Computed values

Formula  Space group  Case  Method  Remark  Result  observed
orthorhombic tridymite (silica)  C222₁  -  rigid-ion Morse (force field)  -  V/N 15.2 Å^3/atom  volume 15.08 Å³/atom (diffraction)
4H-silver  P6₃/mmc  +1.5% [1-100] uniaxial strain  DFT (PBE)  -  density of electronic states g(E) within roughly 0.2 eV on either side of the Fermi level 0.272 states/eV per atom; ⟨v_F⟩ 13.56 10⁵ m/s  -
Sn₃S₄Se₂  P-3m1  -  PBE+D3(BJ)  -  theoretical minimum vertical band gap 1.130 eV  -
TaTiSi₂  Pmc2₁  -  r2SCAN meta-GGA  doubtful  density of states at the Fermi level 0.430 states/eV per atom  -
MgGa₂GeN₄  Pmm2  (001)-plane biaxial strain: +1%  PET-MAD-S 1.6 (machine-learned potential)  -  energy difference ΔE with respect to the unstrained lattice 1.654 meV per atom; mean in-plane normal stress in the tension-positive convention 2.238 GPa  -
SnNbGe₂  P-4m2  -  DFT (PBEsol)  without LO-TO splitting  highest-frequency Γ mode without LO–TO splitting 271 cm⁻¹  -
NaNbOH₃  P-1  external pressure of 9 GPa  RPBE  -  density of electronic states g(E) within roughly 0.4 eV on either side of the Fermi level 0.225 states/eV per atom  -
CaSrHf2O6  P4/mmm  -  SevenNet-l3i5 (machine-learned potential)  -  lowest q = 0 optical phonon frequency ν_opt (minus sign if imaginary) -179.5 cm⁻¹  -
CdBeSSe  P3m1  -  vdW-DF-cx  doubtful  bulk modulus K 21 GPa  -
Al₂NP  P3m1  -  MACE-MPA-0 (machine-learned potential)  -  modulus of rigidity (Hill average) 54.36 GPa; isotropic Young's modulus in the Voigt–Reuss–Hill (VRH) scheme 141.4 GPa; elastic tensor component C11 175.1 GPa; elastic tensor component C12 84.07 GPa; elastic tensor component C13 74.49 GPa; elastic tensor component C33 255.9 GPa  -
Fe2PdMn  P3m1  -1% biaxial strain in the (0001) plane  DFT (PBEsol)  not the ground state; doubtful  density of electronic states g(E) within roughly 0.2 eV on either side of the Fermi level 1.217 states/eV per atom; ⟨v_F⟩ 2.768 10⁵ m/s; degree of spin polarisation around E_F -7.15 %; largest single-site spin moment (m_max) 2.143 μ_B; energy difference ΔE with respect to the unstrained lattice 3.806 meV per atom; mean in-plane normal stress in the tension-positive convention -5.214 GPa  -
Co6ZnGeC2  P4/mmm  +1.6% biaxial strain in the (001) plane, other dimensions held  DFT-LDA  -  density of electronic states g(E) within roughly 0.2 eV on either side of the Fermi level 0.601 states/eV per atom; energy difference ΔE with respect to the unstrained lattice 9.766 meV per atom; mean in-plane normal stress in the tension-positive convention 9.598 GPa  -
α-tin  -  -  DFT (PBE)  -  V/N 36.8 Å^3/atom  volume 34.19 Å³/atom (diffraction)
strontium zirconate  Amm2  -  GW (G0W0 from PBE)  -  theoretical minimum vertical band gap 5.346 eV  -
BaSrZr₂O₆  Fm-3m  -  DFT (PBEsol)  -  V/N 14.4 Å^3/atom  -
InGaAsSb  R3m  -4.5% biaxial strain in the (0001) plane  DFT (PBE)  -  ε_⊥ (normal to the (0001) plane) 2.936 %  -
ZrIr2  Fd-3m  -  DFT (PBE)  -  density of electronic states g(E) within roughly 0.2 eV on either side of the Fermi level 0.936 states/eV per atom  -
HfSn₃O₈  Cmmm  -  HSE06 hybrid DFT  -  theoretical minimum vertical band gap 3.661 eV  -
ZnCdSeTe  Pmm2  +2% strain along the [010] axis, no transverse cell relaxation  HSEsol  -  theoretical minimum vertical band gap 1.351 eV  -
MgZnO₂  P-4m2  -  PBE+D3(BJ)  -  V/N 12.0 Å^3/atom  -
LaLuO3  Pnma  at 4 GPa  PET-MAD-S 1.6 (machine-learned potential)  -  enthalpy relative to the R-3c phase -48.53 meV per atom  -
TlPbBr₃  Pm-3m  -  DFT (PBEsol)  -  V/N 39.5 Å^3/atom  -
CsRbAg4I6  Amm2  +1.2% uniaxial strain along [010]  DFT (PBEsol)  -  hole effective mass (harmonic mean over directions) 0.722 m0; energy difference ΔE with respect to the unstrained lattice 0.175 meV per atom; uniaxial stress (tension positive) 0.127 GPa  -
tausonite (strontium titanate)  -  +1% [001] uniaxial strain  rigid-ion Morse (force field)  -  energy difference ΔE with respect to the unstrained lattice 0.624 meV per atom; uniaxial stress (tension positive) 1.641 GPa  -
SnMoS₄  Cm  +1.6% [010] uniaxial strain  PBE+D3(BJ)  -  V/N 19.8 Å^3/atom  -
MgZn₆O₇  R3m  -  DFT (PBEsol)  -  hole effective mass (harmonic mean over directions) 0.513 m0  -
MoNbN₂  P-6m2  -  DFT (PBE)  -  V/N 10.4 Å^3/atom  -
Ni₂InSn  Fm-3m  -  PET-OMat-S (machine-learned potential)  -  E_f -0.06 eV/atom  -
InGa₅Te₆  -  2D form, -1.2% equibiaxial in-plane strain  DFT-LDA  -  electron band mass 0.38 m0  -
wurtzite mercury telluride  P6₃mc  -  DFT-LDA  without LO-TO splitting  highest-frequency Γ mode without LO–TO splitting 142 cm⁻¹  HgTe (zinc blende, F-43m): highest zone-centre phonon 116 cm⁻¹ (film, 1.5 K, resonant Raman scattering)
anatase hafnium oxide  -  (001)-plane biaxial strain: -1%  MACE-MPA-0+D3(BJ) (machine-learned potential)  -  energy difference ΔE with respect to the unstrained lattice 2.267 meV per atom; mean in-plane normal stress in the tension-positive convention -2.577 GPa  -
YScAl2O6  P-3m1  -  MACE-MPA-0 (machine-learned potential)  -  lowest q = 0 optical phonon frequency ν_opt (minus sign if imaginary) 120.7 cm⁻¹  -